First-principles data

Calculations on neutral interstitial W (W_{i}) in WMo3Se4Te4 (No. 156) (36-atom host supercell, chemical potentials taken from the elemental phases) with r²SCAN (remark: doubtful: it includes the strain energy of another functional's geometry) yield a defect formation energy of 3.6 eV.
Calculations on ZrTa4C5 (No. 12) with PET-MAD-S 1.6 (machine-learned potential) yield an energy of formation of -0.8 eV/atom.
With PBE+D4, we obtain for Bi3SbTe6 (No. 8) a calculated smallest direct gap of 0.158 eV.
With r²SCAN, we obtain for a Pb-on-Hf substitution (Pb_{Hf}) in TiHfCN (No. 160) (1-in-7 replacement) (remark: doubtful) a substitution energy of 8.4 eV.
With GGA-PBEsol, we obtain for ordered Cd0.5Hg0.5Te(11-20) (No. 156) (slab thickness = 4.6 Å) a surface energy of 0.2 J/m2.
With GGA-PBE, we obtain for In2AlGaSn8P4 (No. 187) (remark: doubtful: the cell and its end members may not have kept one structure) an energy of mixing from InAlSn4P2 and InGaSn4P2 in the P-6m2 structure of 0.199 meV/atom.
Calculations on BaSrHfTiO6 (No. 82) with SevenNet-0 (machine-learned potential) (remark: doubtful: the cell and its end members may not have kept one structure) yield an energy of mixing from BaSrHf2O6 and BaSrTi2O6 in the I-42m structure of 5.717 meV/atom.
Calculations on L12 Fe3Pd (No. 221) with r²SCAN+rVV10 yield a density of states within about 0.2 eV of the Fermi level of 0.957 states/eV per atom, a mean Fermi velocity of 3.046 10⁵ m/s, a spin polarisation near the Fermi level of -74.49 % and a largest spin moment on one atom of 2.956 μB.
With optB86b-vdW, we obtain for WGe2 (No. 139) a density of states within about 0.4 eV of the Fermi level of 0.265 states/eV per atom.
With LDA, we obtain for FeCo2 (No. 164) a net moment of 1.8 μB/atom.
Calculations on CoAl (No. 123) (biaxially strained by -2% in the (001) plane) with GGA-PBE yield a lattice constant a of 2.794 Å and a lattice constant c of 2.909 Å.
Calculations on a neutral Hf interstitial in Hf3Ge2 (P4/mbm) (40-atom cell, Ge-rich) with PET-OMAD-S (machine-learned potential) yield a defect formation energy of 6.2 eV.
Calculations on a neutral Se vacancy in Mo2SeTe3 (P21/m) (24-atom cell, from the pure elements) with PET-OMat-S (machine-learned potential) (remark: doubtful: it includes the strain energy of another functional's geometry) yield a defect formation energy of 2.8 eV.
Calculations on B2 TiRu (No. 221) with PET-OMAD-S (machine-learned potential) yield an energy of formation of -0.7 eV/atom. When it is measured, the formation enthalpy is -154 kJ/mol (by calorimetry).
With GGA-PBE, we obtain for ordered CrAs0.5Sb0.5(11-20) (No. 187) (slab thickness = 3.8 Å) a surface energy of 0.6 J/m2.
Calculations on InGaS3(0 1 0) (No. 8) (slab thickness = 5.8 Å) with GGA-PBE yield a calculated smallest direct gap of 1.954 eV. In the lab, bulk InGaS3 (P61) shows a band gap of 2.73 eV (imaging spectroscopic ellipsometry).
With GGA-PBE, we obtain for substitutional Ag (Ag_{Cu}) in fcc Cu (1-in-27 replacement) a substitution energy of 0.4 eV.
With LDA, we obtain for MoGeSi (No. 107) a density of states within about 0.4 eV of the Fermi level of 0.204 states/eV per atom.
With GGA-PBE, we obtain for ordered PtGe0.5Si0.5(0 1 0) (No. 11) (slab thickness = 3.6 Å) a work function of 4.8 eV.
Calculations on the (110) surface of NbP (I41md) (4.7 Å film) with GGA-PBEsol yield a work function of 4.7 eV.
With PBE0@PBE, we obtain for a (10-10) slab of AlN (t ≈ 14 Å, outermost Al atoms replaced with In) an ionization energy of 5.9 eV.
Calculations on HfNbN2(11-20) (No. 187) (slab thickness = 7.6 Å) with PET-OMAD-S (machine-learned potential) yield a surface energy of 2.5 J/m2.
Calculations on a neutral Cr antisite on the B site (Cr_{B}) in CrB (No. 63) (24-atom simulation cell) with r²SCAN yield a largest shift of a host atom of 0.145 Å.
With r²SCAN+rVV10+SOC, we obtain for a sheet of ReSTe (R3m) (1 layer) a density of states within about 0.2 eV of the Fermi level of 0.817 states/eV per atom.
With GGA-PBEsol, we obtain for MoSiC2 (P3m1) a volume of 11 Å³/atom.
With SCAN, we obtain for a neutral Ga vacancy (site 1 of 2) in Ga2AlN3 (P3m1) (24-atom cell) a net spin moment of the cell of 3 μB and a largest spin moment on one atom of 0.281 μB.
Calculations on a Si-on-Al substitution (Si_{Al}) in Ta3W3Al2 (No. 155) (Si doping level: 25%) with SCAN (remark: doubtful) yield a density of states within about 0.4 eV of the Fermi level of 0.583 states/eV per atom.
With WC, we obtain for neutral interstitial Pd (Pd_{i}) in L12 LaPd3 (No. 221) (32-atom simulation cell) (remark: doubtful) a density of states within about 0.4 eV of the Fermi level of 0.271 states/eV per atom.
Calculations on a nanosheet of SnGeSSe (No. 6) (2 monolayers) with rev-vdW-DF2 yield a mean distance to the nearest neighbour of 2.554 Å, a height between the outermost atoms of 8.145 Å and a mean spacing of the layers of 5.404 Å.
With vdW-DF-cx, we obtain for orthorhombic TaNi3(1 0 0) (slab thickness = 6.3 Å) a density of states within about 0.2 eV of the Fermi level of 0.436 states/eV per atom.
With r²SCAN+D3(BJ), we obtain for MgCeLuGe2 (Cmmm) (remark: doubtful: it includes the strain energy of another functional's geometry) an energy of formation of -0.8 eV/atom.
Calculations on hexagonal Li3Sb(0001) (No. 194) (slab thickness = 8.3 Å) with PBE0@PBE yield an ionization energy of 3.8 eV. In the lab, Li3Sb (α, Na3As type, P63/mmc) shows an ionisation energy of 3.9 eV (photoemissive threshold).